Formula	Symmetry	System	Method	Remark	Result	experiment
SrPt4Ag	F-43m, no. 216	-	HISS	-	maximum zone-centre vibrational frequency of the computational cell 225.9 cm-1; νH 0.322; polycrystalline P-wave velocity 4.012 km/s; shear sound speed (polycrystalline) 2.058 km/s; Debye temperature from elastic wave velocities 260.1 K	-
Cs2BaMnBr6	P-3m1, no. 164	on the lattice of Cs2SrMnBr6	DFT (r2SCAN)	-	min. optical phonon freq. at Γ (imag. as negative) 18.79 cm-1	-
Rb2CsKAg4Se4	C2/m, no. 12	-	PET-OMat-S (machine-learned potential)	without LO-TO splitting	maximum zone-center phonon frequency (no LO-TO splitting) 165 cm-1	-
Ag2CrInO4	C2/m	-	DFT (PBEsol)	not the ground state	G_VRH 36.96 GPa; Hill Young's modulus EH 102.0 GPa; maximum zone-centre vibrational frequency of the computational cell 643.1 cm-1; largest on-site spin moment 2.536 μB; νH 0.379; polycrystalline P-wave velocity 5.181 km/s	-
MAX-phase Mo2GaC	-	+1% uniaxial strain along [1-100]	DFT (r2SCAN)	-	min. optical phonon freq. at Γ (imag. as negative) 81.14 cm-1	-
AuPd2Sn2Sb	R-3m, no. 166	-	HSEsol	doubtful	density of states N(E) averaged over approximately EF ± 0.2 eV 0.363 states/eV per atom	-
Lu2Si2O7	C2/m	at 4 GPa	r2SCAN-L	-	atomic volume 12 Å^3/atom	Lu2Si2O7 (C2/m) at ambient pressure: volume 12.51 Å³/atom (293 K, diffraction)
Ca2AlSi	Amm2	on the lattice of Ca2GaSi	hybrid DFT (HSE06)	-	density of states N(E) averaged over approximately EF ± 0.2 eV 0.231 states/eV per atom; Fermi velocity averaged over the Fermi surface 5.547 10⁵ m/s	-